Q: What does GGA-PBEsol give for magnesium silicon nitride (space group P3m1) (at the lattice parameters of MgGeN$_2$)?
A: The bulk modulus is 99 GPa.
Experimentally, unstrained MgSiN2 (Pna21) has a bulk modulus of 184 GPa (powder).